Simulation summary

Crystal  Space group  Case  Method  Remark  Result  experimental value
Cd3ZnSe4  Pm  +2.4% uniaxial strain along [100]  DFT (LDA)  -  hole effective mass (harmonic mean over directions) 0.139 m₀; strain energy 3.483 meV per atom; axial stress under uniaxial loading (tensile positive) 1.825 GPa  -
beryllium zinc sulfide BeZn3S4  P3m1  -  GLLB-SC  -  hole effective mass (harmonic mean over directions) 0.535 m₀  -
wurtzite aluminum nitride  P6_3mc  +1% uniaxial strain along [0001]  DFT-PBEsol  -  hole effective mass (harmonic mean over directions) 0.699 m₀; strain energy 1.016 meV per atom; axial stress under uniaxial loading (tensile positive) 3.190 GPa  -
Zn5Se2Te3  R3m  -  DFT (r2SCAN)  -  hole effective mass (harmonic mean over directions) 0.257 m₀  -
Zn2As2O7 (zinc pyroarsenate)  C2/m  +2.4% biaxial strain in the (010) plane  DFT-PBE  -  hole effective mass (harmonic mean over directions) 1.587 m₀; strain energy 5.868 meV per atom; direction-averaged in-plane stress σ_ip (positive for tension) 3.398 GPa  -
cadmium manganese sulfide CdMnS2  Cm  -  DFT-PBE  -  hole effective mass (harmonic mean over directions) 0.239 m₀; maximum atom-resolved spin moment 4.177 Bohr magnetons  -
high tridymite (silica)  -  -3% biaxial strain in the (11-20) plane, other dimensions held  PBE+D4  doubtful  hole effective mass (harmonic mean over directions) 1.488 m₀  -
Li2Mg2NP  R3m  -  DFT-PBEsol  -  hole effective mass (harmonic mean over directions) 0.363 m₀  -
defect chalcopyrite cadmium thiogallate  I-4  -  DFT-PBEsol  -  hole effective mass (harmonic mean over directions) 0.438 m₀  hole mass = 0.59 m_e (single crystal, 10 K, analysis of measured exciton spectra)
Li2GaAlO4  C2/m  -1% biaxial strain in the (001) plane  DFT-PBE  -  hole effective mass (harmonic mean over directions) 1.157 m₀; strain energy 1.619 meV per atom; direction-averaged in-plane stress σ_ip (positive for tension) -2.680 GPa  -
ordered Sn0.5Ge0.5O2  Pmn2_1  -  LAK  -  hole effective mass (harmonic mean over directions) 1.556 m₀  -
GeSi5  P3m1  +1% biaxial strain in the (0001) plane  GFN1-xTB (tight binding)  -  hole effective mass (harmonic mean over directions) 0.351 m₀; strain energy 2.429 meV per atom; direction-averaged in-plane stress σ_ip (positive for tension) 1.705 GPa  -